Computed values

[r2SCAN meta-GGA] rhombohedral La5Mg4Al (R-3m): mean atomic volume = 30.5 Å^3/atom
[r2SCAN+rVV10] tetragonal RbAuCl3 (P4_2/mnm): mean atomic volume = 28.0 Å^3/atom
[DFT (PBE)] LaTaSiO6 (P1), no spin: theoretical energy gap = 3.43 eV
[r2SCAN meta-GGA] grumiplucite (Bi2HgS4) (C2/m): net spin moment = 0.00 μB/atom
[DFT (PBE)] Sr3Fe2O5Br2 (I4/mmm): largest atom-resolved magnetic moment = 3.29 μ_B, μ_0M_s = 0.00 T, E(lowest non-FM order) − E(FM) = -294 meV per magnetic atom [experimental value: ordered moment 4.07 μB (for Fe, 2 K, neutron powder diffraction)]
[DFT (PBE)] trigonal LaBi3O6 (P31c): formation energy from the elements = -1.64 eV atom⁻¹
[r2SCAN meta-GGA] tetragonal NaBaFe2O6 (P4/mmm): theoretical energy gap = 0.00 eV
[r2SCAN meta-GGA] Pt2IrO4 (P42/mmc): formation energy from the elements = -0.59 eV atom⁻¹
[r2SCAN meta-GGA] hexagonal Zr5Ge3Si (P6_3/mcm): density = 6.86 g cm⁻³, formation energy ΔEcp relative to the most competing phases = 41 meV per atom, E_coh = 5.86 eV atom⁻¹, density of states at the Fermi level = 0.44 per eV per atom
[HSE06 hybrid DFT] cubic Cs2WSe4 (Fd-3m): theoretical minimum direct energy gap = 3.09 eV
[r2SCAN meta-GGA] CeCo4PdP3 (Cmcm): formation energy from the elements = -0.66 eV atom⁻¹
[r2SCAN meta-GGA] orthorhombic Cu2PtS6 (Pnnm): mean atomic volume = 16.9 Å^3/atom
[r2SCAN+U] monoclinic Tl2FeO5 (C2/c): density = 9.03 g cm⁻³, formation energy ΔEcp relative to the most competing phases = 113 meV per atom
[r2SCAN+rVV10] monoclinic K2PbF6 (P2_1/c): density = 4.33 g cm⁻³, E_coh = 3.78 eV atom⁻¹
[r2SCAN meta-GGA] monoclinic Sr2MnNbO6 (C2/m): formation energy from the elements = -2.97 eV atom⁻¹
[DFT (PBE)] cubic NiPS (P2_13): mean atomic volume = 14.3 Å^3/atom [experimental value: volume 14.16 Å³/atom (diffraction)]
[r2SCAN+U] rhombohedral BaMn2O5 (R-3m): density = 5.34 g cm⁻³, formation energy ΔEcp relative to the most competing phases = 14 meV per atom
[HSE06+D3] rhombohedral BeGeF4 (R3): net spin moment = 0.00 μB/atom
[r2SCAN+rVV10] orthorhombic Tl2Mg3Te4 (Ibam): theoretical energy gap = 1.83 eV
[r2SCAN meta-GGA] orthorhombic Zr3CP (Cmcm): formation energy from the elements = -1.18 eV atom⁻¹
[r2SCAN+rVV10] CsInBiSb (C2/m): mean atomic volume = 39.2 Å^3/atom
[r2SCAN+rVV10] hexagonal CsLuS2 (P6_3/mmc): mean atomic volume = 27.2 Å^3/atom
[r2SCAN+rVV10] β-Ag2Te (P2_1/c): formation energy from the elements = -0.08 eV atom⁻¹ [experimental value: formation enthalpy -36 kJ/mol (298.15 K)]
[r2SCAN+rVV10] NaCu2InI6 (C2): formation energy from the elements = -0.59 eV atom⁻¹